double perovskite Cs2NaYCl6: theory against experiment

Lattice constant a. Measurements give 10.74 Å (diffraction), 10.732 Å (elpasolite (cubic K2NaAlF6 type), powder X-ray diffraction) and 10.732 Å (X-ray powder diffraction). Calculations give 10.9 Å with PBE, 10.73 Å with r2SCAN, 10.83 Å with HSE06 and 10.65 Å with PBEsol.

Volume. In the lab it is 30.97 Å³/atom (diffraction). Calculations give 30.83 Å³/atom with PET-OMat-S+D3(BJ) (machine-learned potential), 31.81 Å³/atom with PBE0, 31.78 Å³/atom with HSE06, 32.52 Å³/atom with SevenNet-0 (machine-learned potential), 28.76 Å³/atom with PET-OMAD-S+D3(BJ) (machine-learned potential), 30.92 Å³/atom with r2SCAN, 32.47 Å³/atom with SevenNet-l3i5 (machine-learned potential), 32.4 Å³/atom with PET-OMat-S (machine-learned potential), 28.03 Å³/atom with LDA, 30.45 Å³/atom with the RPA on the volume (on PBEsol's orbitals), 30.81 Å³/atom with CHGNet 0.3.0+D3(BJ) (machine-learned potential), 30.24 Å³/atom with PBEsol, 32.36 Å³/atom with PBE and 30.29 Å³/atom with PET-OMAD-S (machine-learned potential).

Formation energy. Experiment gives -2400 kJ/mol, or -2.5 eV/atom (formation enthalpy, ideal cryolite (elpasolite), cubic, single crystal, 298 K, solution calorimetry with thermochemical cycle). Calculations give -2.315 eV/atom with HSE06, -2.364 eV/atom with LDA, -2.476 eV/atom with r2SCAN, -2.227 eV/atom with SevenNet-0 (machine-learned potential), -2.329 eV/atom with PBE0, -2.196 eV/atom with PBE, -2.542 eV/atom with r²SCAN+rVV10 and -2.196 eV/atom with PBEsol.